Compound  Symmetry  System  Method  Remark  Result  lab value
Mg2In2O3Te2  P-3m1  -  BEEF-vdW  -  volume 20 Å^3/atom  -
Sc3Al  Pm-3m  on the lattice of Sc3Sn  SevenNet-0 (machine-learned potential)  -  polycrystalline longitudinal elastic wave velocity vl 4.887 km s⁻¹; polycrystalline transverse sound velocity 2.225 km s⁻¹; θD from the mean sound velocity 262.4 K  -
Mo2WIr3AlGe2  Pm  -  r2SCAN  -  formation energy per atom -0.1 eV atom⁻¹  -
CsMg4SbAs2  P4/mmm  biaxial ε∥ = -1%, (100) plane  HSE06  doubtful  average electron effective mass 0.23 m₀  -
In6N5As  P31m  -  HSE06  -  calculated lowest direct band-gap energy E_dir 0.364 eV  -
Cs4SrCaMg2Bi4  Fmm2  -  PBEsol  -  volume 41 Å^3/atom  -
Li2MnZrSe4  P2/m  opposite spins on successive (010) layers  r2SCAN  -  calculated density 4.836 g/cc; average nearest-neighbor distance 2.703 angstrom  -
YFeCo  Imma  -  r2SCAN  -  magnetic moment per atom 1.0 Bohr magnetons per atom  -
LiNb3O8 (lithium triniobate)  P21/c  -  optB88-vdW  doubtful  average electron effective mass 2.27 m₀  -
chalcopyrite silver aluminum sulfide  -  -  vdW-DF2  -  average electron effective mass 0.21 m₀  -
RuIn2  P4/mmm  -  r2SCAN  -  volume 21 Å^3/atom  -
VRh  P4/mmm  +2% uniaxial strain along [100]  HISS  -  density of states within about 0.2 eV of the Fermi energy 0.758 states/eV per atom; average Fermi velocity 6.083 10⁵ m/s; strain energy Es 5.613 meV per atom; tension-positive uniaxial stress 5.979 GPa  -
CrRh  Amm2  -  LDA  doubtful: it includes the strain energy of another functional's geometry  formation energy per atom -0.1 eV atom⁻¹  -
La2ScInO6  P21/c  pressure: 3 GPa  evGW0@r2SCAN  -  calculated lowest direct band-gap energy E_dir 5.935 eV  -
Ba2Al2O5  P4/mmm  -  SevenNet-0 (machine-learned potential)  -  volume 14 Å^3/atom  -
AgVO3 (silver metavanadate)  R-3  -  PBEsol  -  average electron effective mass 2.34 m₀  -
Zn3InGaSe6  R3  -  PBEsol  -  volume 24 Å^3/atom  -
HfZrTiNi4As3P  Pm  -  r2SCAN  -  shortest As–neighbor distance in the first coordination shell 2.358 angstrom; maximum first-shell bond length around arsenic 2.771 angstrom  -
SeO2  Pmc21  +0.75% biaxial strain in the (100) plane  HSE06+D3  -  onset energy of strong light absorption (abs. coeff. 10/μm) 5.688 eV; optical reflectance for 589 nm light 9.678 %; optical constant n at 589 nm 1.903; extinction coefficient k at 589 nm 0.000; optical constant n at 193 nm 2.379; extinction coefficient k at 193 nm 0.889  unstrained SeO2 (P42/mbc): refractive index 1.76 (at 589 nm)
Mo3RuIrPt  Amm2  uniaxial strain ε = +1.2% along [001]  PBEsol  -  calculated energy band gap 0.0 eV  -
GaBPAs  R3m  biaxial ε∥ = +1.2%, (0001) plane  GW (G0W0 from r2SCAN)  -  calculated lowest direct band-gap energy E_dir 1.919 eV  -
Ru2CuNiAl4  P4mm  -  PBEsol  without LO-TO splitting  highest phonon wavenumber at q = 0 (without LO–TO splitting) 368 cm^-1  -
CF5NS2  P-1  -  r2SCAN+D3(BJ)  doubtful: two programs disagree under rev-vdW-DF2  volume 14 Å^3/atom  volume 15.72 Å³/atom (diffraction)
LaPtSn2  P21/m  -  MN15-L  -  density of states within about 0.2 eV of the Fermi energy 0.354 states/eV per atom  -
Ta4Te7S  Pm  -  LDA  -  density of states within about 0.4 eV of the Fermi energy 0.554 states/eV per atom  -
MgCd3SeTe3  Cm  -  PBEsol  -  polycrystalline transverse sound velocity 1.578 km s⁻¹; θD from the mean sound velocity 166.1 K  -
anatase TiO2  I41/amd  -3% biaxial strain in the (001) plane  WC  -  volume 11 Å^3/atom  unstrained TiO2 (I41/amd): volume 12.01 Å³/atom (diffraction)
MnCu3Te4  P-43m  -  PET-OMat-S (machine-learned potential)  -  bulk modulus B0 19 GPa  -
Mg2ZnAl  P1  -  MACE-MPA-0 (machine-learned potential)  -  volume 19 Å^3/atom  -
PtPd3Ni4  I4/mmm  biaxial ε∥ = -1.5%, (001) plane  TM  -  density of states within about 0.2 eV of the Fermi energy 1.306 states/eV per atom; spin polarization near the Fermi level -72.30 %; maximum atom-resolved spin moment 0.801 Bohr magnetons  -
Al6PAs5  R3  -  PET-MAD-S 1.6 (machine-learned potential)  -  bulk modulus B0 71 GPa  -
Mg2CdZn2Se5  I-4m2  uniaxial strain ε = +2.4% along [100]  r2SCAN  -  average electron effective mass 0.16 m₀  -